Calculated properties

formula & space group & system & functional & atomic volume [A^3/atom] & observed \\
\hline
InGaB3As5 & Cm & - & r2SCAN meta-GGA & 17.8 & - \\
Zr3V3C2N4 & P3m1 & - & DFT (PBEsol) & 10.3 & - \\
cubic TaC & - & - & PET-OMAD-S (machine-learned potential) & 10.9 & volume 11.04 Å³/atom (diffraction) \\
Ba2AlTaO6 & Fm-3m & - & vdW-DF-cx & 12.7 & - \\
GaAl2N3 & No. 119 & +0.8% uniaxial strain along [100] & DFT (PBEsol) & 10.8 & - \\
CdZnSeTe & No. 160 & +1.6% biaxial strain in the (10-10) plane & r2SCAN meta-GGA & 29.2 & - \\
In3GaAl2P6 & No. 115 & - & r2SCAN meta-GGA & 22.9 & - \\
InGaSSe2 & No. 9 & -1% biaxial strain in the (010) plane & vdW-DF & 28.7 & - \\